DFT results

Calculations on rock-salt germanium telluride with PET-OMat-S (machine-learned potential) yield an isotropic shear modulus μ (Hill approximation) of 28.86 GPa, an isotropic Young's modulus in the Voigt–Reuss–Hill (VRH) scheme of 68.22 GPa, a C11 of 119.1 GPa, a C12 of -5.89 GPa, a C44 of 16.19 GPa and a ν$_{VRH}$ of 0.182. Measurements on GeTe (R3m) find a shear modulus of 23.4 GPa (ultrasonic pulse-echo time of flight) and a Young's modulus of 50.9 GPa (resonant ultrasound spectroscopy at room temperature). Measurements on GeTe (rhombohedral, R3m) find a Poisson's ratio of 0.25 (ceramic, 300 K, derived from ultrasonic sound velocities).